HSE06 run on rhombohedral calcium zirconium nitride (CaZrN2) (space group R-3m, No. 166), +1% isotropic strain within the (0001) plane finished: calculated E_gap = 1.46 eV
PBEsol run on tetragonal Au-Ni-Zn compound AuNi2Zn (space group I-4m2, No. 119) (remark: without LO-TO splitting) finished: highest-frequency Γ mode without LO–TO splitting = 235 1/cm
LDA run on YScF6 (space group Fm-3m) (remark: doubtful) finished: orientationally averaged effective hole mass (harmonic average) = 3.749 mₑ
rVV10 run on tetragonal Cr-Fe compound CrFe4 (space group I4/mmm, No. 139) (remark: doubtful) finished: density of electronic states g(E) within roughly 0.2 eV on either side of the Fermi level = 0.929 states/eV per atom, spin polarisation near the Fermi level = 25.13 %, maximum spin magnetic moment on a single atom = 2.385 Bohr magnetons
HSE06 run on Ga5N3As2 (space group R3m), +2% biaxial strain in the (10-10) plane finished: calculated E_gap = 0.00 eV
r2SCAN+D3(BJ) run on rhombohedral aluminum gallium arsenide (Al2GaAs3) (space group R3, No. 146) (remark: without LO-TO splitting) finished: highest-frequency Γ mode without LO–TO splitting = 368 1/cm
PET-OMAD-S (machine-learned potential) run on tetragonal lead zinc selenide (PbZnSe2) (space group I-42d, No. 122) (remark: doubtful: it relaxed to a cell whose proportions differ from the given one's by over 8%) finished: E_form = -0.45 eV atom⁻¹
SCAN+rVV10 run on tetragonal Ba-Mg-Al compound Ba4MgAl (space group P4/mmm, No. 123), lattice fixed to that of Ba4MgIn finished: density of electronic states g(E) within roughly 0.2 eV on either side of the Fermi level = 0.792 states/eV per atom
r2SCAN run on orthorhombic BeCd3SeTe3 (space group Pmm2, No. 25) finished: calculated direct band gap = 1.302 eV
PBEsol run on Tl2HSeBr (space group P21/m) finished: mean high-frequency relative permittivity = 7.831, directionally averaged long-wavelength refractive index = 2.798
LDA (VWN) run on ZrTiTe4 (space group C2/m), at 3 GPa finished: density of electronic states g(E) within roughly 0.2 eV on either side of the Fermi level = 0.403 states/eV per atom
GFN1-xTB (tight binding) run on orthorhombic In2Ga2N3As (space group Pmm2, No. 25), +3.6% (010) biaxial strain, out-of-plane dimension fixed (remark: without LO-TO splitting) finished: highest-frequency Γ mode without LO–TO splitting = 407 1/cm
PBEsol run on V5Ru (space group Cmmm), +0.75% biaxial strain in the (100) plane finished: lowest q = 0 optical phonon frequency ν_opt (minus sign if imaginary) = 211.9 1/cm
HSEsol run on ZrAl7 (space group Fm-3m) finished: calculated E_gap = 0.00 eV
HSE06 run on α-GeTe (space group R3m, No. 160), -0.5% isotropic strain within the (0001) plane finished: calculated E_gap = 0.73 eV [experimental value: unstrained GeTe (distorted rock salt, R3m): band gap 0.6 eV]
r2SCAN run on Hg2MgTe3 (space group Imm2) finished: E_form = -0.47 eV atom⁻¹